[PBE] trigonal HfTaFe4 [P-3m1]: average volume per atom = 14 Å3/atom
[r2SCAN] orthorhombic Pb3GeSn2 [Imm2]: average volume per atom = 36 Å3/atom
[PET-OMAD-S (machine-learned potential)] hexagonal mercury(II) oxide [P6_3mc] (remark: doubtful: it relaxed to a cell whose proportions differ from the given one's by over 8%): average volume per atom = 17 Å3/atom; vs lab value: HgO (Imm2): volume 16.13 Å³/atom (diffraction)
[PBEsol] orthorhombic ordered Nb0.5Ta0.5VSi2 [Pmmm]: average volume per atom = 14 Å3/atom
[BLYP] hexagonal PbHfSi3O9 [P-6c2]: average volume per atom = 14 Å3/atom
[PBE] rhombohedral manganese(II) titanate [R3c] (remark: not the ground state): average volume per atom = 11 Å3/atom; vs lab value: MnTiO3 (R-3): volume 10.89 Å³/atom (diffraction)
[rigid-ion Morse (force field)] orthorhombic ferric titanate [Cmc2_1], -3% uniaxial strain along [100]: average volume per atom = 11 Å3/atom; vs lab value: unstrained Fe2TiO5 (C2/c): volume 10.43 Å³/atom (diffraction)
[MEAM (force field)] monoclinic Mn2Fe3Ni5 [P2/m], +1.5% biaxial strain in the (001) plane (remark: doubtful: it relaxed to a cell whose proportions differ from the given one's by over 8%): average volume per atom = 12 Å3/atom
[PET-MAD-S 1.6 (machine-learned potential)] orthorhombic Ta3TiC4 [Pmmm]: average volume per atom = 11 Å3/atom
[PBE+D3(BJ)] hexagonal SnSSe [P6_3mc]: average volume per atom = 24 Å3/atom
[r2SCAN] monoclinic ordered CdSnAs0.5P1.5 [Cm]: average volume per atom = 26 Å3/atom
[r2SCAN] calcite lutetium borate: average volume per atom = 11 Å3/atom; vs lab value: volume 11.31 Å³/atom (diffraction)
[PBE+D3(BJ)] monoclinic VSn3S8 [P2/m], +1.5% uniaxial strain along [100]: average volume per atom = 21 Å3/atom
[PBE] monoclinic LiAgGeS3 [P2_1]: average volume per atom = 22 Å3/atom
[PBE+D3(BJ)] alpha-cristobalite germania [P4_12_12]: average volume per atom = 15 Å3/atom; vs lab value: GeO2 (P42/mnm): volume 9.26 Å³/atom (diffraction)
[PBEsol] rhombohedral LaTaP2Cl2 [R-3m], at 6 GPa (remark: doubtful: it relaxed to a cell whose proportions differ from the given one's by over 8%): average volume per atom = 19 Å3/atom
[PET-OMat-S (machine-learned potential)] orthorhombic Hf2Ti7 [Amm2], +2% uniaxial strain along [100]: average volume per atom = 19 Å3/atom
[PBEsol] rhombohedral lithium hydroxide [R3m]: average volume per atom = 8 Å3/atom; vs lab value: LiOH (P4/nmm): volume 9.08 Å³/atom (diffraction)
[PBE] orthorhombic BaHfInGe2 [Cmmm]: average volume per atom = 26 Å3/atom
[SevenNet-l3i5 (machine-learned potential)] monoclinic Al2SiO5 [C2/c]: average volume per atom = 9 Å3/atom; vs lab value: Al2SiO5 (P-1): volume 9.17 Å³/atom (298 K, diffraction)
[PBEsol] CuAu-type In0.5Ga0.5P: average volume per atom = 23 Å3/atom
[r2SCAN] rhombohedral ordered PtGe0.25Si0.75 [R3m]: average volume per atom = 15 Å3/atom
[rigid-ion Morse (force field)] trigonal Mg5ZnO6 [P31m], at 15 GPa: average volume per atom = 10 Å3/atom
[PBEsol] rhombohedral AlNi [R-3m], +4.5% biaxial strain in the (0001) plane: average volume per atom = 13 Å3/atom; vs lab value: unstrained AlNi (Pm-3m): volume 11.96 Å³/atom (diffraction)
[PBEsol] tetragonal ordered Mg0.25Hg0.75Se0.25Te0.75 [P4/mmm]: average volume per atom = 26 Å3/atom
[PBE] rhombohedral Ga2Al3N2As3 [R3m]: average volume per atom = 18 Å3/atom
[LDA] hexagonal Mg5In [P-62m], +1.5% uniaxial strain along [0001]: average volume per atom = 22 Å3/atom
[PET-OMAD-S+D3(BJ) (machine-learned potential)] cubic KMgLaWO6 [F-43m]: average volume per atom = 12 Å3/atom
[PBEsol] rhombohedral zinc silicon nitride [R3m]: average volume per atom = 11 Å3/atom
[rVV10] trigonal ScGe2GaTe5 [P3m1]: average volume per atom = 29 Å3/atom
[PBEsol] monoclinic PdNi2 [C2/c], +1.6% biaxial strain in the (010) plane: average volume per atom = 12 Å3/atom
[PBEsol] orthorhombic lithium selenate [Cmcm]: average volume per atom = 11 Å3/atom; vs lab value: Li2SeO4 (R-3): volume 12.41 Å³/atom (diffraction)